DFT results

* MoNiAg2Al6 [Amm2], at 6 GPa: HSE calculated E_gap 0.0 eV
* Nd2CuO4 [I4/mmm]: GGA-PBEsol DOS within ~0.2 eV of EF 1.672 states/eV per atom, spin polarization near EF 95.40 %, largest single-site spin moment (m_max) 2.716 μB; vs experimental value: ordered moment 1.3 μB (for Nd, roughly, at 0.4 K, by neutron scattering, on a single crystal)
* InBiSb2O8 [I-4]: GGA-PBEsol cell volume per atom 13 Å^3/atom
* Pb2Ge5SeTe6 [R3m]: BEEF-vdW calculated E_gap 0.6 eV